tetragonal Mn3 N1 Sb1 (P-4m2, no. 115) | r2SCAN | E_form: -0.36 eV atom⁻¹
rhombohedral Li9 Ni4 O16 Ti3 (R3m, no. 160) | r²SCAN+U | mean atomic volume: 8.5 Å3/atom
trigonal Ac2 O2 Pt1 (P-3m1, no. 164) | HSE06 | calculated E_g^dir: 2.32 eV | mass density: 10.19 g/cm3 | energy relative to the most stable decomposition products: 67 meV/atom
rhombohedral Ga2 H7 Na1 (R-3, no. 148) | r2SCAN | mass density: 1.76 g/cm3 | E_coh per atom: 2.36 eV atom⁻¹
rhombohedral Al1 Bi1 Te3 (R3m, no. 160) | r²SCAN+rVV10 | E_form: -0.34 eV atom⁻¹
orthorhombic Cu1 K1 Np1 S3 (Cmcm, no. 63) | r2SCAN | mean atomic volume: 23.8 Å3/atom; vs measured: volume = 23.42 Å³/atom (296 K, diffraction)
tetragonal As2 Cs1 Pd2 (P4/mmm, no. 123) | r2SCAN | E_form: -0.44 eV atom⁻¹
monoclinic Fe4 La3 O12 Pr1 (Pm, no. 6) | r²SCAN+U (remark: 4f moments left out) | maximum on-site magnetic moment: 3.93 μB | saturation magnetisation μ_0M_s: 0.00 T | energy by which FM order is favored over the best competing order: -238 meV per magnetic atom
trigonal Cl2 Pt4 Se3 (P-3m1, no. 164) | r²SCAN+rVV10 | magnetic moment per atom: 0.00 μ_B/atom
monoclinic As1 Cs1 Mg1 O4 (P2_1/c, no. 14) | r2SCAN | magnetic moment per atom: 0.00 μ_B/atom
K7AsTe2 (C2/m) | PBE | mass density: 2.06 g/cm3 | E_coh per atom: 2.11 eV atom⁻¹
hexagonal Al3 Ge1 Ni2 Sc3 (P-6, no. 174) | r2SCAN | shear modulus of elasticity: 61 GPa | Young's modulus: 155 GPa
cubic perovskite RbTaO3 | an optimally tuned hybrid with spin-orbit coupling | calculated E_gap: 3.76 eV
orthorhombic Eu1 Ga2 Pd1 (Cmcm, no. 63) | r2SCAN | shear modulus of elasticity: 21 GPa | Young's modulus: 55 GPa
monoclinic N9 Ta6 U2 (C2/m, no. 12) | r2SCAN | maximum on-site magnetic moment: 1.27 μB | saturation magnetisation μ_0M_s: 0.18 T | unsigned degree of spin polarisation at E_F: 88 %
rhombohedral Ac3 La1 Te6 (R-3c, no. 167) | r²SCAN+rVV10 | mean atomic volume: 36.7 Å3/atom